DFT results

ZrTeS in P3m1 by r2SCAN+rVV10 (remark: without scattering by electrons) => lattice thermal conductivity along a at 300 K by the Boltzmann equation in r2SCAN 12.16 W/(m K), lattice thermal conductivity along b at 300 K by the Boltzmann equation in r2SCAN 12.16 W/(m K), lattice thermal conductivity along c at 300 K by the Boltzmann equation in r2SCAN 1.91 W/(m K), mean lattice thermal conductivity with one isotope of each element at 300 K by the Boltzmann equation in r2SCAN 8.95 W/(m K), lattice thermal conductivity in its best direction at 300 K by the Boltzmann equation in r2SCAN 12.16 W/(m K)
BaGe2O5 (barium digermanate) in Cmce by DFT-r2SCAN => lattice thermal conductivity along a at 300 K by the Boltzmann equation in r2SCAN 6.71 W/(m K), lattice thermal conductivity along b at 300 K by the Boltzmann equation in r2SCAN 5.24 W/(m K), lattice thermal conductivity along c at 300 K by the Boltzmann equation in r2SCAN 2.49 W/(m K), free path beyond which half of the heat is carried at 300 K by the Boltzmann equation in r2SCAN 39.3 nm, mean lattice thermal conductivity with one isotope of each element at 300 K by the Boltzmann equation in r2SCAN 4.85 W/(m K), share of the heat-carrying phonons' scattering that is by four-phonon collisions at 300 K by the Boltzmann equation in r2SCAN 4.7 %
MgCd2Se3 in Imm2 by r2SCAN+rVV10 => lattice thermal conductivity along a at 300 K by the Boltzmann equation in r2SCAN 5.58 W/(m K), lattice thermal conductivity along b at 300 K by the Boltzmann equation in r2SCAN 4.21 W/(m K), lattice thermal conductivity along c at 300 K by the Boltzmann equation in r2SCAN 4.92 W/(m K), free path beyond which half of the heat is carried at 300 K by the Boltzmann equation in r2SCAN 115.9 nm, mean lattice thermal conductivity with one isotope of each element at 300 K by the Boltzmann equation in r2SCAN 5.00 W/(m K), share of the heat-carrying phonons' scattering that is by four-phonon collisions at 300 K by the Boltzmann equation in r2SCAN 21.8 %
scheelite-type yttrium orthovanadate by DFT-r2SCAN => lattice thermal conductivity along a at 300 K by the Boltzmann equation in r2SCAN 8.00 W/(m K), lattice thermal conductivity along b at 300 K by the Boltzmann equation in r2SCAN 8.00 W/(m K), lattice thermal conductivity along c at 300 K by the Boltzmann equation in r2SCAN 6.44 W/(m K), free path beyond which half of the heat is carried at 300 K by the Boltzmann equation in r2SCAN 24.9 nm, mean lattice thermal conductivity with one isotope of each element at 300 K by the Boltzmann equation in r2SCAN 7.49 W/(m K), share of the heat-carrying phonons' scattering that is by four-phonon collisions at 300 K by the Boltzmann equation in r2SCAN 3.0 %; vs measured: YVO4 (I41/amd): thermal conductivity = 8.9 W/(m K) (in the basal plane, 295 K, quasi-one-dimensional flash method), thermal conductivity = 9.5 W/(m K) (single crystal, along c, undoped, approximate literature average)
Cu2CdSiTe2Se2 in Fmm2 by r2SCAN+rVV10 => lattice thermal conductivity along a at 300 K by the Boltzmann equation in r2SCAN 3.44 W/(m K), lattice thermal conductivity along b at 300 K by the Boltzmann equation in r2SCAN 3.35 W/(m K), lattice thermal conductivity along c at 300 K by the Boltzmann equation in r2SCAN 2.79 W/(m K), free path beyond which half of the heat is carried at 300 K by the Boltzmann equation in r2SCAN 98.9 nm, mean lattice thermal conductivity with one isotope of each element at 300 K by the Boltzmann equation in r2SCAN 3.22 W/(m K), share of the heat-carrying phonons' scattering that is by four-phonon collisions at 300 K by the Boltzmann equation in r2SCAN 17.1 %
NbFeSb (niobium iron antimonide) in F-43m by DFT-r2SCAN => lattice thermal conductivity along a at 300 K by the Boltzmann equation in r2SCAN 30.56 W/(m K), lattice thermal conductivity along b at 300 K by the Boltzmann equation in r2SCAN 30.56 W/(m K), lattice thermal conductivity along c at 300 K by the Boltzmann equation in r2SCAN 30.56 W/(m K), free path beyond which half of the heat is carried at 300 K by the Boltzmann equation in r2SCAN 53.6 nm, mean lattice thermal conductivity with one isotope of each element at 300 K by the Boltzmann equation in r2SCAN 30.86 W/(m K), share of the heat-carrying phonons' scattering that is by four-phonon collisions at 300 K by the Boltzmann equation in r2SCAN 3.0 %; vs measured: thermal conductivity = 17.3 W/(m K) (polycrystal, 99% dense, 295 K, less the electrons' part, laser flash), thermal conductivity = 14 W/(m K) (polycrystal, 295 K, laser flash)
ZnSiSb2 in I-42d by r2SCAN+rVV10 => lattice thermal conductivity along a at 300 K by the Boltzmann equation in r2SCAN 21.87 W/(m K), lattice thermal conductivity along b at 300 K by the Boltzmann equation in r2SCAN 21.87 W/(m K), lattice thermal conductivity along c at 300 K by the Boltzmann equation in r2SCAN 20.50 W/(m K), free path beyond which half of the heat is carried at 300 K by the Boltzmann equation in r2SCAN 441.0 nm, mean lattice thermal conductivity with one isotope of each element at 300 K by the Boltzmann equation in r2SCAN 21.97 W/(m K), share of the heat-carrying phonons' scattering that is by four-phonon collisions in r2SCAN with dispersion forces at 300 K 14.8 %
Zn3TeS2 in Cc by DFT-r2SCAN => lattice thermal conductivity along a at 300 K by the Boltzmann equation in r2SCAN 14.98 W/(m K), lattice thermal conductivity along b at 300 K by the Boltzmann equation in r2SCAN 12.53 W/(m K), lattice thermal conductivity along c at 300 K by the Boltzmann equation in r2SCAN 13.79 W/(m K), free path beyond which half of the heat is carried at 300 K by the Boltzmann equation in r2SCAN 218.2 nm, mean lattice thermal conductivity with one isotope of each element at 300 K by the Boltzmann equation in r2SCAN 14.48 W/(m K), share of the heat-carrying phonons' scattering that is by four-phonon collisions at 300 K by the Boltzmann equation in r2SCAN 17.0 %
chalcopyrite silver gallium selenide by DFT-r2SCAN => lattice thermal conductivity along a at 300 K by the Boltzmann equation in r2SCAN 0.85 W/(m K), lattice thermal conductivity along b at 300 K by the Boltzmann equation in r2SCAN 0.85 W/(m K), lattice thermal conductivity along c at 300 K by the Boltzmann equation in r2SCAN 0.74 W/(m K), free path beyond which half of the heat is carried at 300 K by the Boltzmann equation in r2SCAN 8.1 nm, mean lattice thermal conductivity with one isotope of each element at 300 K by the Boltzmann equation in r2SCAN 0.82 W/(m K), share of the heat-carrying phonons' scattering that is by four-phonon collisions at 300 K by the Boltzmann equation in r2SCAN 35.0 %; vs measured: thermal conductivity = 1.1 W/(m K) (single crystal, in the basal plane), thermal conductivity = 1 W/(m K) (single crystal, along c)
Ca2AgCoN2 in Pmmm by DFT-r2SCAN (remark: without scattering by spins) => lattice thermal conductivity along a at 300 K by the Boltzmann equation in r2SCAN 14.78 W/(m K), lattice thermal conductivity along b at 300 K by the Boltzmann equation in r2SCAN 4.76 W/(m K), lattice thermal conductivity along c at 300 K by the Boltzmann equation in r2SCAN 1.96 W/(m K), mean lattice thermal conductivity with one isotope of each element at 300 K by the Boltzmann equation in r2SCAN 7.20 W/(m K), lattice thermal conductivity in its best direction at 300 K by the Boltzmann equation in r2SCAN 14.78 W/(m K)
Ba4ZrO6 in R-3c by DFT-r2SCAN => lattice thermal conductivity along a at 300 K by the Boltzmann equation in r2SCAN 1.76 W/(m K), lattice thermal conductivity along b at 300 K by the Boltzmann equation in r2SCAN 1.76 W/(m K), lattice thermal conductivity along c at 300 K by the Boltzmann equation in r2SCAN 2.69 W/(m K), free path beyond which half of the heat is carried at 300 K by the Boltzmann equation in r2SCAN 12.2 nm, mean lattice thermal conductivity with one isotope of each element at 300 K by the Boltzmann equation in r2SCAN 2.07 W/(m K), share of the heat-carrying phonons' scattering that is by four-phonon collisions at 300 K by the Boltzmann equation in r2SCAN 10.0 %
ZnPt3O6 in Cmmm by r2SCAN+rVV10 => lattice thermal conductivity along a at 300 K by the Boltzmann equation in r2SCAN 24.43 W/(m K), lattice thermal conductivity along b at 300 K by the Boltzmann equation in r2SCAN 18.25 W/(m K), lattice thermal conductivity along c at 300 K by the Boltzmann equation in r2SCAN 31.38 W/(m K), free path beyond which half of the heat is carried at 300 K by the Boltzmann equation in r2SCAN 129.5 nm, mean lattice thermal conductivity with one isotope of each element at 300 K by the Boltzmann equation in r2SCAN 25.10 W/(m K), share of the heat-carrying phonons' scattering that is by four-phonon collisions at 300 K by the Boltzmann equation in r2SCAN 10.3 %
Cu2SiTe3 in Cc by r2SCAN+rVV10 => lattice thermal conductivity along a at 300 K by the Boltzmann equation in r2SCAN 7.17 W/(m K), lattice thermal conductivity along b at 300 K by the Boltzmann equation in r2SCAN 6.73 W/(m K), lattice thermal conductivity along c at 300 K by the Boltzmann equation in r2SCAN 6.94 W/(m K), free path beyond which half of the heat is carried at 300 K by the Boltzmann equation in r2SCAN 148.7 nm, mean lattice thermal conductivity with one isotope of each element at 300 K by the Boltzmann equation in r2SCAN 7.04 W/(m K), share of the heat-carrying phonons' scattering that is by four-phonon collisions at 300 K by the Boltzmann equation in r2SCAN 13.5 %
Ag2Ga2Te3S in C2 by r2SCAN+rVV10 => lattice thermal conductivity along a at 300 K by the Boltzmann equation in r2SCAN 0.78 W/(m K), lattice thermal conductivity along b at 300 K by the Boltzmann equation in r2SCAN 0.84 W/(m K), lattice thermal conductivity along c at 300 K by the Boltzmann equation in r2SCAN 0.70 W/(m K), free path beyond which half of the heat is carried at 300 K by the Boltzmann equation in r2SCAN 10.3 nm, mean lattice thermal conductivity with one isotope of each element at 300 K by the Boltzmann equation in r2SCAN 0.75 W/(m K), share of the heat-carrying phonons' scattering that is by four-phonon collisions at 300 K by the Boltzmann equation in r2SCAN 26.0 %
tilasite (CaMg(AsO4)F) by DFT-r2SCAN => lattice thermal conductivity along a at 300 K by the Boltzmann equation in r2SCAN 2.62 W/(m K), lattice thermal conductivity along b at 300 K by the Boltzmann equation in r2SCAN 2.29 W/(m K), lattice thermal conductivity along c at 300 K by the Boltzmann equation in r2SCAN 2.23 W/(m K), free path beyond which half of the heat is carried at 300 K by the Boltzmann equation in r2SCAN 3.6 nm, mean lattice thermal conductivity with one isotope of each element at 300 K by the Boltzmann equation in r2SCAN 2.45 W/(m K), share of the heat-carrying phonons' scattering that is by four-phonon collisions at 300 K by the Boltzmann equation in r2SCAN 16.0 %
orthorhombic magnesium silicon nitride by DFT-r2SCAN => lattice thermal conductivity along a at 300 K by the Boltzmann equation in r2SCAN 53.60 W/(m K), lattice thermal conductivity along b at 300 K by the Boltzmann equation in r2SCAN 60.92 W/(m K), lattice thermal conductivity along c at 300 K by the Boltzmann equation in r2SCAN 60.41 W/(m K), free path beyond which half of the heat is carried at 300 K by the Boltzmann equation in r2SCAN 215.2 nm, mean lattice thermal conductivity with one isotope of each element at 300 K by the Boltzmann equation in r2SCAN 61.03 W/(m K), share of the heat-carrying phonons' scattering that is by four-phonon collisions at 300 K by the Boltzmann equation in r2SCAN 2.1 %; vs measured: thermal conductivity = 21.9 W/(m K) (ceramic), thermal conductivity = 23 W/(m K) (polycrystal, 300 K)
SnGeTe3 in P-31m by r2SCAN+rVV10 (remark: without scattering by electrons; metallic, and in good metals electrons carry most of the heat; the lattice part leaves out scattering by electrons, so may be too high) => lattice thermal conductivity along a at 300 K by the Boltzmann equation in r2SCAN 2.27 W/(m K), lattice thermal conductivity along b at 300 K by the Boltzmann equation in r2SCAN 2.27 W/(m K), lattice thermal conductivity along c at 300 K by the Boltzmann equation in r2SCAN 0.93 W/(m K), mean lattice thermal conductivity with one isotope of each element at 300 K by the Boltzmann equation in r2SCAN 1.85 W/(m K), lattice thermal conductivity in its best direction at 300 K by the Boltzmann equation in r2SCAN 2.27 W/(m K)
Be2Si2As3P in C2 by DFT-r2SCAN => lattice thermal conductivity along a at 300 K by the Boltzmann equation in r2SCAN 89.31 W/(m K), lattice thermal conductivity along b at 300 K by the Boltzmann equation in r2SCAN 92.16 W/(m K), lattice thermal conductivity along c at 300 K by the Boltzmann equation in r2SCAN 88.34 W/(m K), free path beyond which half of the heat is carried at 300 K by the Boltzmann equation in r2SCAN 597.8 nm, mean lattice thermal conductivity with one isotope of each element at 300 K by the Boltzmann equation in r2SCAN 91.48 W/(m K), share of the heat-carrying phonons' scattering that is by four-phonon collisions in r2SCAN at 300 K 7.33 %
Cu2In2TeS3 in C2 by DFT-r2SCAN => lattice thermal conductivity along a at 300 K by the Boltzmann equation in r2SCAN 6.35 W/(m K), lattice thermal conductivity along b at 300 K by the Boltzmann equation in r2SCAN 5.96 W/(m K), lattice thermal conductivity along c at 300 K by the Boltzmann equation in r2SCAN 6.59 W/(m K), free path beyond which half of the heat is carried at 300 K by the Boltzmann equation in r2SCAN 137.8 nm, mean lattice thermal conductivity with one isotope of each element at 300 K by the Boltzmann equation in r2SCAN 6.31 W/(m K), share of the heat-carrying phonons' scattering that is by four-phonon collisions at 300 K by the Boltzmann equation in r2SCAN 16.7 %
chalcopyrite BeSnP2 by DFT-r2SCAN => lattice thermal conductivity along a at 300 K by the Boltzmann equation in r2SCAN 36.95 W/(m K), lattice thermal conductivity along b at 300 K by the Boltzmann equation in r2SCAN 36.95 W/(m K), lattice thermal conductivity along c at 300 K by the Boltzmann equation in r2SCAN 33.06 W/(m K), free path beyond which half of the heat is carried at 300 K by the Boltzmann equation in r2SCAN 431.5 nm, mean lattice thermal conductivity with one isotope of each element at 300 K by the Boltzmann equation in r2SCAN 42.19 W/(m K), share of the heat-carrying phonons' scattering that is by four-phonon collisions at 300 K by the Boltzmann equation in r2SCAN 6.5 %
Sr3Al3N5 in P-1 by DFT-r2SCAN => lattice thermal conductivity along a at 300 K by the Boltzmann equation in r2SCAN 5.51 W/(m K), lattice thermal conductivity along b at 300 K by the Boltzmann equation in r2SCAN 5.12 W/(m K), lattice thermal conductivity along c at 300 K by the Boltzmann equation in r2SCAN 5.98 W/(m K), free path beyond which half of the heat is carried at 300 K by the Boltzmann equation in r2SCAN 90.0 nm, mean lattice thermal conductivity with one isotope of each element at 300 K by the Boltzmann equation in r2SCAN 5.40 W/(m K), share of the heat-carrying phonons' scattering that is by four-phonon collisions at 300 K by the Boltzmann equation in r2SCAN 6.0 %
MnAsO4 (manganese(III) arsenate) in P21/c by DFT-r2SCAN (remark: without scattering by spins) => lattice thermal conductivity along a at 300 K by the Boltzmann equation in r2SCAN 4.23 W/(m K), lattice thermal conductivity along b at 300 K by the Boltzmann equation in r2SCAN 4.00 W/(m K), lattice thermal conductivity along c at 300 K by the Boltzmann equation in r2SCAN 4.51 W/(m K), mean lattice thermal conductivity with one isotope of each element at 300 K by the Boltzmann equation in r2SCAN 3.81 W/(m K), lattice thermal conductivity in its best direction at 300 K by the Boltzmann equation in r2SCAN 4.95 W/(m K)
Ag2BeGeTe4 in I-4 by r2SCAN+rVV10 => lattice thermal conductivity along a at 300 K by the Boltzmann equation in r2SCAN 1.71 W/(m K), lattice thermal conductivity along b at 300 K by the Boltzmann equation in r2SCAN 1.71 W/(m K), lattice thermal conductivity along c at 300 K by the Boltzmann equation in r2SCAN 1.41 W/(m K), free path beyond which half of the heat is carried at 300 K by the Boltzmann equation in r2SCAN 44.3 nm, mean lattice thermal conductivity with one isotope of each element at 300 K by the Boltzmann equation in r2SCAN 1.62 W/(m K), share of the heat-carrying phonons' scattering that is by four-phonon collisions in r2SCAN with dispersion forces at 300 K 23.3 %
K2SnSe3 in P-1 by r2SCAN+rVV10 => lattice thermal conductivity along a at 300 K by the Boltzmann equation in r2SCAN 0.60 W/(m K), lattice thermal conductivity along b at 300 K by the Boltzmann equation in r2SCAN 0.59 W/(m K), lattice thermal conductivity along c at 300 K by the Boltzmann equation in r2SCAN 0.67 W/(m K), free path beyond which half of the heat is carried at 300 K by the Boltzmann equation in r2SCAN 9.8 nm, mean lattice thermal conductivity with one isotope of each element at 300 K by the Boltzmann equation in r2SCAN 0.63 W/(m K), share of the heat-carrying phonons' scattering that is by four-phonon collisions at 300 K by the Boltzmann equation in r2SCAN 15.0 %
ScNbN2 in P63/mmc by DFT-r2SCAN (remark: without scattering by electrons) => lattice thermal conductivity along a at 300 K by the Boltzmann equation in r2SCAN 83.55 W/(m K), lattice thermal conductivity along b at 300 K by the Boltzmann equation in r2SCAN 83.55 W/(m K), lattice thermal conductivity along c at 300 K by the Boltzmann equation in r2SCAN 50.83 W/(m K), mean lattice thermal conductivity with one isotope of each element at 300 K by the Boltzmann equation in r2SCAN 72.68 W/(m K), lattice thermal conductivity in its best direction at 300 K by the Boltzmann equation in r2SCAN 83.55 W/(m K)
CdZn3S4 in P-43m by DFT-r2SCAN => lattice thermal conductivity along a at 300 K by the Boltzmann equation in r2SCAN 14.97 W/(m K), lattice thermal conductivity along b at 300 K by the Boltzmann equation in r2SCAN 14.97 W/(m K), lattice thermal conductivity along c at 300 K by the Boltzmann equation in r2SCAN 14.97 W/(m K), free path beyond which half of the heat is carried at 300 K by the Boltzmann equation in r2SCAN 234.4 nm, mean lattice thermal conductivity with one isotope of each element at 300 K by the Boltzmann equation in r2SCAN 15.75 W/(m K), share of the heat-carrying phonons' scattering that is by four-phonon collisions at 300 K by the Boltzmann equation in r2SCAN 18.9 %
SrZnPF in P4/nmm by DFT-r2SCAN => lattice thermal conductivity along a at 300 K by the Boltzmann equation in r2SCAN 6.75 W/(m K), lattice thermal conductivity along b at 300 K by the Boltzmann equation in r2SCAN 6.75 W/(m K), lattice thermal conductivity along c at 300 K by the Boltzmann equation in r2SCAN 4.48 W/(m K), free path beyond which half of the heat is carried at 300 K by the Boltzmann equation in r2SCAN 31.8 nm, mean lattice thermal conductivity with one isotope of each element at 300 K by the Boltzmann equation in r2SCAN 6.07 W/(m K), share of the heat-carrying phonons' scattering that is by four-phonon collisions at 300 K by the Boltzmann equation in r2SCAN 8.0 %
LiInSiO4 olivine by DFT-r2SCAN => lattice thermal conductivity along a at 300 K by the Boltzmann equation in r2SCAN 3.31 W/(m K), lattice thermal conductivity along b at 300 K by the Boltzmann equation in r2SCAN 4.43 W/(m K), lattice thermal conductivity along c at 300 K by the Boltzmann equation in r2SCAN 3.99 W/(m K), free path beyond which half of the heat is carried at 300 K by the Boltzmann equation in r2SCAN 24.0 nm, mean lattice thermal conductivity with one isotope of each element at 300 K by the Boltzmann equation in r2SCAN 3.94 W/(m K), share of the heat-carrying phonons' scattering that is by four-phonon collisions at 300 K by the Boltzmann equation in r2SCAN 9.3 %
Ba2NbN3 in C2/c by DFT-r2SCAN => lattice thermal conductivity along a at 300 K by the Boltzmann equation in r2SCAN 2.23 W/(m K), lattice thermal conductivity along b at 300 K by the Boltzmann equation in r2SCAN 1.66 W/(m K), lattice thermal conductivity along c at 300 K by the Boltzmann equation in r2SCAN 1.73 W/(m K), free path beyond which half of the heat is carried at 300 K by the Boltzmann equation in r2SCAN 22.7 nm, mean lattice thermal conductivity with one isotope of each element at 300 K by the Boltzmann equation in r2SCAN 1.88 W/(m K), share of the heat-carrying phonons' scattering that is by four-phonon collisions at 300 K by the Boltzmann equation in r2SCAN 8.6 %
lukkulaisvaaraite (Ag2Pd14Te9) by DFT-r2SCAN (remark: without scattering by electrons; metallic, and in good metals electrons carry most of the heat; the lattice part leaves out scattering by electrons, so may be too high) => lattice thermal conductivity along a at 300 K by the Boltzmann equation in r2SCAN 0.83 W/(m K), lattice thermal conductivity along b at 300 K by the Boltzmann equation in r2SCAN 0.83 W/(m K), lattice thermal conductivity along c at 300 K by the Boltzmann equation in r2SCAN 0.77 W/(m K), mean lattice thermal conductivity with one isotope of each element at 300 K by the Boltzmann equation in r2SCAN 0.81 W/(m K), lattice thermal conductivity in its best direction at 300 K by the Boltzmann equation in r2SCAN 0.83 W/(m K)
Mg3CdS4 in P-43m by DFT-r2SCAN => lattice thermal conductivity along a at 300 K by the Boltzmann equation in r2SCAN 12.88 W/(m K), lattice thermal conductivity along b at 300 K by the Boltzmann equation in r2SCAN 12.88 W/(m K), lattice thermal conductivity along c at 300 K by the Boltzmann equation in r2SCAN 12.88 W/(m K), free path beyond which half of the heat is carried at 300 K by the Boltzmann equation in r2SCAN 94.1 nm, mean lattice thermal conductivity with one isotope of each element at 300 K by the Boltzmann equation in r2SCAN 13.31 W/(m K), share of the heat-carrying phonons' scattering that is by four-phonon collisions at 300 K by the Boltzmann equation in r2SCAN 10.4 %
Fe2SnS4 in Pnma by DFT-r2SCAN (remark: without scattering by spins) => lattice thermal conductivity along a at 300 K by the Boltzmann equation in r2SCAN 0.78 W/(m K), lattice thermal conductivity along b at 300 K by the Boltzmann equation in r2SCAN 1.07 W/(m K), lattice thermal conductivity along c at 300 K by the Boltzmann equation in r2SCAN 1.19 W/(m K), mean lattice thermal conductivity with one isotope of each element at 300 K by the Boltzmann equation in r2SCAN 1.02 W/(m K), lattice thermal conductivity in its best direction at 300 K by the Boltzmann equation in r2SCAN 1.19 W/(m K)